Calculated properties

r2SCAN0 gives Ba2YTaO6 in #87 a net magnetization of 0.00 μB per atom.
HSE06 hybrid DFT predicts that InO(OH) in #31 has a calculated band-gap energy of 3.53 eV. Experimentally, it has an optical gap of 3.7 eV (at an unstated temperature, by diffuse reflectance, on a powder).